First-principles data

GaAlPAs (R3m, no. 160), -1% (11-20) biaxial strain | HSE06@PBE | calculated E_gap 1.82 eV
Sn2GeZnO4, sheet | HSE06@PBE | calculated E_gap 3.38 eV
Zn5S3Te2 (C2, no. 5) | HSE06@PBE | calculated E_gap 2.54 eV
HgZnSe2 (P-3m1, no. 164) | HSE06 | calculated E_gap 1.21 eV
Ni6BGa2 (P-62m) | PBE | calculated E_gap 0.00 eV
Zr4PtZn (C2/m), +2% biaxial strain in the (001) plane | PBE | calculated E_gap 0.00 eV
W2MoS4Se2, nanosheet, +4% in-plane biaxial strain | HSE06@PBE | calculated E_gap 1.54 eV
Ti2Sn (P6_3/mmc, no. 194) | PBE | calculated E_gap 0.00 eV
1T-SnS2, +1% strain applied along the [1-100] axis | GW (G0W0@PBE) | calculated E_gap 1.99 eV; vs measured: SnS2 (P-3m1): band gap = 2.22 eV (single crystal, n-type, grown by chlorine vapor transport)
HfTi3O8 (Pmmm, no. 47) | HSEsol | calculated E_gap 3.21 eV
MnFePt (P3m1, no. 156), fixed MnFeNi cell | PBEsol | calculated E_gap 0.00 eV
TaMoSe4 (P-3m1) | PBEsol | calculated E_gap 0.00 eV
BaCaZr2O6 (P4/mmm), at 2.5 GPa | PBE | calculated E_gap 3.27 eV
RbBSe3 (P21/c), +1.6% biaxial strain in the (100) plane | r2SCAN | calculated E_gap 1.90 eV
cubic perovskite CaHfO3 (Pm-3m, no. 221) | HSE06 | calculated E_gap 5.29 eV
cubic diamond (C) | HSE06@PBE | calculated E_gap 5.26 eV; vs measured: band gap = 5.47 eV (diamond)
In3Al3N4As2 (P3m1) | rSCAN | calculated E_gap 0.00 eV
MnPBr (Pca21), no spin | AM05 | calculated E_gap 0.00 eV
SiS2, nanosheet, fixed GeS2 cell | HSEsol | calculated E_gap 2.71 eV
CuScS2 (I-42d, no. 122) | LDA | calculated E_gap 1.10 eV; vs measured: CuScS2 (P3m1): band gap = 1.8 eV (optical absorption)
SnGeO4 (P-421m) | PBE | calculated E_gap 0.66 eV
ScBiAl2O6 (R3) | HSE06 | calculated E_gap 3.78 eV
w-BN, +1.5% strain applied along the [0001] axis | GW (G0W0@PBE) | calculated E_gap 6.67 eV; vs measured: unstrained BN (hexagonal, P63/mmc): band gap = 5.97 eV (single crystal)
ScGa2BN4 (P3m1), on the lattice of ScAl2BN4 | HSE06 | calculated E_gap 3.40 eV